We ran EAM (force field) on MoPd4 (space group R-3m) and found that its V/N is 15.3 Å³/atom.
We ran DFT (r2SCAN) on Sr2FeIr4Ge3 (space group P-4m2) and found that its V/N is 18.6 Å³/atom.
We ran DFT-PBEsol on IrGa2O6 (iridium gallium oxide) (space group Pnnm) and found that its V/N is 10.8 Å³/atom.
When the Fe-Sn compound Fe3Sn2 (space group R-3m) (+2% [0001] uniaxial strain) is calculated with DFT-PBEsol, the V/N is 15.7 Å³/atom.
When ZrMoCN (space group R3m) is calculated with DFT (r2SCAN), the V/N is 11.3 Å³/atom.
We ran AM05 on the Zr-Ni-In compound ZrNi2In5 (space group I4/mmm) ((001)-plane biaxial strain: +1.5%) and found that its V/N is 18.5 Å³/atom.
We ran DFT-PBEsol on ScTiCoZn (space group P4mm) and found that its V/N is 15.1 Å³/atom.
We ran SevenNet-0 (machine-learned potential) on ordered HfSb0.5As0.25P0.25 (space group P-3m1) and found that its V/N is 21.2 Å³/atom.
When In2B3P4Sb (space group Cm) is calculated with DFT-PBEsol, the V/N is 17.3 Å³/atom.
When SnNS3 (space group R-3) (-2.4% uniaxial strain along [11-20]) is calculated with rev-vdW-DF2, the V/N is 19.8 Å³/atom.
When alpha-beryllium dichloride (space group Ibam) is calculated with rev-vdW-DF2, the V/N is 21.7 Å³/atom. Experimentally, BeCl2 (Ibam) has a volume of 22.58 Å³/atom (diffraction).
When K2NiF4-type Sr2MoO4 is calculated with DFT-PBEsol, the V/N is 13.8 Å³/atom.
When C38H52N2O2 (space group P-1) is calculated with HSE06+D3, the V/N is 8.5 Å³/atom.
We ran rigid-ion Morse (force field) on rock salt nickel monoxide ((001)-plane biaxial strain: +1.6%) (remark: not the ground state) and found that its V/N is 9.4 Å³/atom. In the lab, unstrained NiO (Fm-3m) shows a volume of 9.11 Å³/atom (diffraction).
When C8H9NOS (space group P-1) (under an applied pressure of 4.5 GPa) is calculated with rVV10, the V/N is 8.1 Å³/atom. Measurements on C8H9NOS (P-1) at ambient pressure find a volume of 10.35 Å³/atom (223 K, diffraction).
We ran rev-vdW-DF2 on H3S2 (space group P1) and found that its V/N is 14.8 Å³/atom.
When C12H14Ru (space group P2_12_12_1) (under an applied pressure of 1.5 GPa) is calculated with r2SCAN+D3(BJ), the V/N is 7.7 Å³/atom. Experimentally, C12H14Ru (P212121) at ambient pressure has a volume of 8.68 Å³/atom (100 K, diffraction).
When AgZnGaS3 (space group Cm) (-1% biaxial strain in the (001) plane) is calculated with DFT (r2SCAN), the V/N is 20.6 Å³/atom.
When the Pd-Co-Pt-Ni compound Pd2Co3Pt2Ni (space group I-4m2) ((100)-plane biaxial strain: -0.75%) is calculated with PET-OMat-S (machine-learned potential), the V/N is 13.2 Å³/atom.
We ran r2SCAN+D3(BJ) on MoF6 (space group Pnma) (+1.5% uniaxial strain along [001]) (remark: doubtful: the pseudopotential, basis or grid may have caused an error) and found that its V/N is 13.6 Å³/atom. In experiments on unstrained MoF6 (Pnma), the volume is 14.84 Å³/atom (diffraction).
When Sc5GaN6 (scandium gallium nitride) (space group C2/m) ((001)-plane biaxial strain: +1%) is calculated with DFT-PBEsol, the V/N is 11.1 Å³/atom.
We ran MACE-MPA-0 (machine-learned potential) on Ni2Ge (dinickel germanide) (space group P4/nmm) and found that its V/N is 12.5 Å³/atom.
When ilmenite-type calcium metastannate is calculated with hybrid DFT (HSE06), the V/N is 13.4 Å³/atom. As measured, it has a volume of 13.29 Å³/atom (diffraction).
We ran DFT-PBEsol on the Ir-Al compound Ir7Al3 (space group C2/m) ((010)-plane biaxial strain: -2%) and found that its V/N is 13.5 Å³/atom.